Q: What does BEEF-vdW give for YOs3B2 in P6/mmm?
A: The E_f is -0.3 eV per atom.

Q: What does r²SCAN give for TiNbZn4 in F-43m (-4.5% (001) biaxial strain)?
A: The density of states N(E) averaged over approximately E_F ± 0.2 eV is 0.883 states/eV per atom, the E(ε) − E(0) is 56.85 meV/atom and the mean in-plane stress (negative in compression) is -14.47 GPa.

Task: estimate the SevenNet-0 (machine-learned potential) result for Y3Pd2Cd in P4/mmm.
Answer: atomic volume 23 Å^3/atom

Q: What does HSE06 give for In4AlP4As in R3m (+1% (11-20) biaxial strain)?
A: The calculated smallest direct gap is 1.181 eV, the E(ε) − E(0) is 2.181 meV/atom and the mean in-plane stress (negative in compression) is 1.399 GPa.

Q: What does PBEsol+DMFT give for TiVPt2Se8 in P2/m?
A: The highest long-lived on-site d-electron moment in the paramagnetic (PM) phase is 1.333 μ_B, the maximum instantaneous local moment of a d shell is 2.129 μ_B and the quasi-particle mass in units of the bare band mass is 2.350.

Q: What does HSE06 give for Ca2NiPtO6 in P-3m1?
A: The average electron effective mass is 1.13 m0.

Q: What does vdW-DF-cx+U give for BaCoSeSO8 in Cm (120-degree spiral spin configuration)?
A: The total magnetic moment per atom is 0.0 μ_B/atom.

Q: What does GAM give for Fe5PtPdNi in Imma?
A: The density of states N(E) averaged over approximately E_F ± 0.4 eV is 0.866 states/eV per atom, the DOS spin polarization near E_F is -68.64 % and the highest spin moment of any atom is 2.924 μ_B.

Q: What does PBEsol give for ZrPtSi in P-62m?
A: The atomic volume is 16 Å^3/atom.
Measurements on ZrPtSi (Pnma) find a volume of 16.17 Å³/atom (295 K, diffraction).

Task: estimate the rev-vdW-DF2 result for TaWMo2Se8 in P-6m2 (+1.5% (0001) biaxial strain).
Answer: density of states N(E) averaged over approximately E_F ± 0.4 eV 0.216 states/eV per atom, E(ε) − E(0) 5.948 meV/atom and mean in-plane stress (negative in compression) 3.046 GPa

Q: What does PBEsol give for Pt2NiAgAl6 in P3m1?
A: The density of states N(E) averaged over approximately E_F ± 0.2 eV is 0.198 states/eV per atom.

Q: What does PET-OMat-S (machine-learned potential) give for La3CuGeS7 in P6_3?
A: The E_f is -1.6 eV per atom.

Q: What does PET-OMAD-S (machine-learned potential) give for Mg2PbZnTe4 in Cm?
A: The min. optical phonon freq. at Γ (imag. as negative) is 30.33 cm⁻¹.

Q: What does LMBJ give for Cs2Au2HfSe4 in C222 (lattice parameters set to Cs2Ag2HfSe4 values)?
A: The calculated smallest direct gap is 2.007 eV.

Q: What does HSE06 give for TiAu4 in I4/m (uniaxially strained by +1.5% along [100])?
A: The calculated electronic band gap is 0.0 eV.

Task: estimate the LDA result for vacancy-ordered double perovskite Rb2SeBr6 (remark: doubtful: it includes the strain energy of another functional's geometry).
Answer: E_f -1.2 eV per atom